Formula & Symmetry & Case & Functional & Remark & Result & observed \\
\hline
TiNbAlN & P-6m2, No. 187 & - & PET-MAD-S 1.6 (machine-learned potential) & - & bulk modulus K 154 GPa & - \\
Ga2Al2BAs5 & R3m, No. 160 & +1% equibiaxial strain in (10-10) & r²SCAN & - & computed direct band gap 0.352 eV & - \\
AsNO & I212121, No. 24 & - & PBEsol on HSE06 bands + SOC & - & isotropically averaged electron mobility μ_e at room temperature 109.0 cm² V⁻¹ s⁻¹ & - \\
In & Im-3m, No. 229 & - & r²SCAN & - & mean density of states in a window of roughly ±0.2 eV centred on E_F 0.444 states/eV per atom; average v_F 15.91 10⁵ m/s; orientationally averaged unscreened plasma frequency 10.79 eV; ρ_0λ averaged over transport directions 6.900 10⁻¹⁶ Ω m² & In (I4/mmm): plasma energy = 10.9 eV (unrestricted Drude plus two-Lorentz fit) \\
BeAg2IBr3 & Cm, No. 8 & - & GFN1-xTB (tight binding) & - & bulk modulus K 19 GPa & - \\
CsICl6 & R-3m, No. 166 & - & GGA-PBEsol & without LO-TO splitting & highest phonon wavenumber at q = 0 (without LO–TO splitting) 279 cm^-1 & - \\
BaCa2MgO & P4/mmm, No. 123 & in the BaSr2MgO lattice & HSE & without LO-TO splitting & highest phonon wavenumber at q = 0 (without LO–TO splitting) 217 cm^-1 & - \\
VCu2Zn & P4/mmm, No. 123 & - & MACE-MPA-0 (machine-learned potential) & - & bulk modulus K 132 GPa & - \\